Simulation summary

- KCu4AsTe (space group R3m): HSE06+D3 calculated bandgap energy 0.00 eV
- ZnBeSe2 (space group Pna2_1): r2SCAN+rVV10 calculated bandgap energy 3.18 eV
- MnGa(AsO4)2 (space group C2): hybrid DFT (HSE06) calculated bandgap energy 3.73 eV
- SrSnTc2O6 (space group R3): hybrid DFT (HSE06) calculated bandgap energy 2.30 eV
- CdFe2Te4 (space group Pc): hybrid DFT (HSE06) calculated bandgap energy 1.03 eV
- KAlBi (space group Amm2): DFT (r2SCAN) calculated bandgap energy 0.00 eV
- pilsenite (Bi4Te3): HSE06 with spin-orbit coupling calculated bandgap energy 0.00 eV
- Na3CoO(CO3)2 (space group P-1): r2SCAN+U calculated bandgap energy 2.13 eV
- RuCd3Sn (space group R-3m): r2SCAN+rVV10 calculated bandgap energy 0.18 eV
- C10H8 (space group P2_1/c): hybrid DFT (HSE06) calculated bandgap energy 3.83 eV; vs experiment: band gap = 5.0 eV (lower end of the quoted range of measured gaps)
- Rb2CuS2 (space group Immm): hybrid DFT (HSE06) calculated bandgap energy 1.42 eV
- PbSnSe2 (space group R-3m): hybrid DFT (HSE06) calculated bandgap energy 0.13 eV
- Ni6Ir (space group P6_3/m): DFT (r2SCAN) calculated bandgap energy 0.00 eV
- Sc7N (space group Cmc2_1): DFT (r2SCAN) calculated bandgap energy 0.00 eV
- Hf2Ni3As3 (space group Pnma), without spin polarization: r2SCAN+rVV10 calculated bandgap energy 0.00 eV
- AlCrO4F (space group P4/n): r2SCAN+rVV10 calculated bandgap energy 2.59 eV
- AuGaHfO3 (space group P-1): DFT (r2SCAN) calculated bandgap energy 0.00 eV
- ScCrTaO7 (space group C2): r2SCAN+rVV10 calculated bandgap energy 1.88 eV
- BeB2O4 (space group Pna21): PBE0 calculated bandgap energy 11.15 eV
- Ni2C (space group P-3m1): DFT (r2SCAN) calculated bandgap energy 0.00 eV
- Ti3O5 (space group C2/c): r2SCAN+U calculated bandgap energy 1.04 eV; vs experiment: Ti3O5 (C2/m): band gap = 0.14 eV
- alpha-quartz SiO2 (space group P3_221): hybrid DFT (HSE06) calculated bandgap energy 7.79 eV; vs experiment: band gap = 9.0 eV (quartz, approximate)
- BiAuO2 (space group C2/m): hybrid DFT (HSE06) calculated bandgap energy 0.70 eV
- Y2NiSiO6 (space group P2_1): hybrid DFT (HSE06) calculated bandgap energy 4.36 eV